V3CrO8 (Cmmm) (+1.5% biaxial strain in the (001) plane) was studied in revPBE, where its calculated band gap equals 0.00 eV.
Within PBEsol, DyPtBi (F-43m) (+3.6% biaxial strain in the (001) plane, other dimensions held) is found to have a net moment of 1.60 μB/atom.
InAl$_2$P$_2$As (Imm2, #44) was studied in PET-MAD-S 1.6 (machine-learned potential), where its energy of formation equals -0.57 eV/atom.
In$_2$CO (P3m1, #156) was studied in PBE, where its volume equals 17.1 Å³/atom.
zinc-blende AlP (F-43m) (-1.6% biaxial strain in the (001) plane) was studied in PBE, where its mean electron mass equals 0.33 m_e.
Within EAM (force field), intermetallic Fe$_3$Ni$_2$ (Fmmm, #69) is found to have a volume of 11.3 Å³/atom.
the lead cadmium sulfide PbCd$_3$S$_4$ (R3m, #160) was studied in LDA, where its energy of formation equals -0.56 eV/atom.
ordered AlAs$_{0.5}$Sb$_{0.5}$ (R3m, #160) (applied [1$\bar{1}$00]–[0001] shear of +1.5%) was studied in PW91, where its calculated band gap equals 0.51 eV.
Within HSE06, WZ indium phosphide is found to have a calculated smallest direct gap of 1.558 eV. When InP (P63mc) is measured, the band gap is 1.42 eV (nanostructure, 300 K, photoluminescence).
InGa$_2$PAs$_2$ (Imm2, #44) (-2% (001) biaxial strain) was studied in PET-OMAD-S+D3(BJ) (machine-learned potential), where its energy relative to the unstrained cell equals 5.478 meV/atom and its mean in-plane stress, positive in tension equals -1.971 GPa.
ordered Hf$_{0.25}$Ti$_{0.75}$O$_2$ (Cmmm, #65) (uniaxially strained by -1% along [100]) was studied in PBE, where its longest distance from Ti to its first shell of neighbours equals 2.035 Å and its mean transverse strain equals 0.144 %.
Within PBEsol, Pb$_4$C$_3$Ge (P$\bar{4}$m2, #115) (+1.5% (001) biaxial strain) is found to have a lattice constant a of 3.897 Å, a lattice constant c of 11.45 Å, a density of 8.950 g/cm³, a mean distance to the nearest neighbour of 2.375 Å, a shortest distance from Ge to its first shell of neighbours of 2.712 Å and a longest distance from Ge to its first shell of neighbours of 2.712 Å.
Within PBEsol, the cadmium indium aluminum oxide Cd$_3$InAlO$_6$ (R3m, #160) (at 10 GPa) (remark: doubtful: the gap is so narrow that the bands may be crossed or inverted) is found to have a calculated smallest direct gap of 0.054 eV.
Within PBEsol, epsilon-Bi2O3 (Pccn) (-1% biaxial strain in the (100) plane) is found to have a longest distance from Bi to its first shell of neighbours of 2.496 Å and a strain normal to the (100) plane of 1.131 %.
Within r2SCAN, Na5LiS6 (Amm2) (-0.75% biaxial strain in the (001) plane) is found to have a hole mass (harmonic mean over directions) of 0.948 m_e, an energy relative to the unstrained cell of 0.485 meV/atom and a mean in-plane stress, positive in tension of -0.483 GPa.
the titanium chromium molybdenum nitride Ti$_4$CrMoN$_6$ (C2/m, #12) (uniaxially strained by +3.6% along [100]) was studied in CHGNet 0.3.0 (machine-learned potential), where its energy relative to the unstrained cell equals 4.166 meV/atom and its uniaxial stress, positive in tension equals 4.098 GPa.